Simulation summary

r2SCAN meta-GGA gives tetragonal ZnBeS2 (I-42d) an enthalpy of formation of -1.09 eV per atom.

r2SCAN meta-GGA predicts that monoclinic Si(OH)2F2 (P2_1/c) has a total magnetic moment per atom of 0.00 Bohr magnetons per atom.

the Bethe-Salpeter equation (on r2SCAN's bands) predicts that rhombohedral InSnCl3 (R-3) has a BSE binding energy of the lowest singlet exciton of 0.464 eV and a ΔE_ST of 678.9 meV.

r2SCAN+rVV10 gives orthorhombic AgPO3 (silver metaphosphate) (P2_12_12_1) (spin-paired calculation) an average volume per atom of 12.8 Å3/atom. Experimentally, AgPO3 (P21/c) has a volume of 13.11 Å³/atom (diffraction).

r2SCAN meta-GGA predicts that cubic ScMo2 (Fd-3m) has an intrinsic resistivity at 300 K of 23.2 μΩ-cm.

HSE06 hybrid DFT gives rhombohedral KClO3 (potassium chlorate) (R3m) a computed min. direct gap of 7.07 eV, a density of 2.33 g/cm^3 and a signed distance to the hull of all other phases (positive above) of 158 meV per atom. As measured, KClO3 (P21/m) has a band gap of 8.0 eV (reflection and photoemission yield spectra) and a density of 2320 kg/m³ (298 K).

r2SCAN+rVV10 predicts that hexagonal TaMoTe2 (P-6) has a net transport spin polarization along the majority-spin direction of 0.0 %, a square root of the Fermi-surface average of v_F² of 2.76 10⁵ m/s, an ω_p,min over all directions of 0.83 eV, a resistivity–mean free path product of 34.6 10⁻¹⁶ Ω m², a ρλ figure of merit along the optimum axis of 13.7 10⁻¹⁶ Ω m² and a ρ_0λ along the worst transport axis of 144.9 10⁻¹⁶ Ω m².

r2SCAN+rVV10 gives CsHfF5 (P4/m) an enthalpy of formation of -3.82 eV per atom.

r2SCAN meta-GGA predicts that orthorhombic Ca2NiCd (Cmcm) has a computed E_g of 0.00 eV.

r2SCAN meta-GGA gives orthorhombic ScTeCl (Pmmn) a computed E_g of 0.73 eV.

r2SCAN+rVV10 predicts that rhombohedral NaZrSe2 (R-3m) has a minimum plasma frequency over polarization directions of 1.25 eV, a solar absorptance α_s (flat surface) of 64 %, a −ε_1/ε_2 at 633 nm of 0.00 and a reflectance (633 nm) of 18 %.

HSE06 hybrid DFT gives hexagonal YHPo (P-6m2) a computed min. direct gap of 2.15 eV, a density of 8.03 g/cm^3 and a signed distance to the hull of all other phases (positive above) of -46 meV per atom.

vdW-DF-cx predicts that orthorhombic AgAu3Br4 (P222) has a density of 8.21 g/cm^3.

r2SCAN+rVV10 predicts that monoclinic SnP2S6 (C2) has a density of 2.85 g/cm^3 and a cohesive energy of 3.57 eV per atom.

r2SCAN meta-GGA predicts that hexagonal K2CN2 (potassium cyanamide) (P6_3mc) has a density of 1.98 g/cm^3 and a cohesive energy of 4.30 eV per atom.

r2SCAN, from the Fermi surface predicts that PaRuSn (Pnma) has an average plasma frequency of 1.89 eV.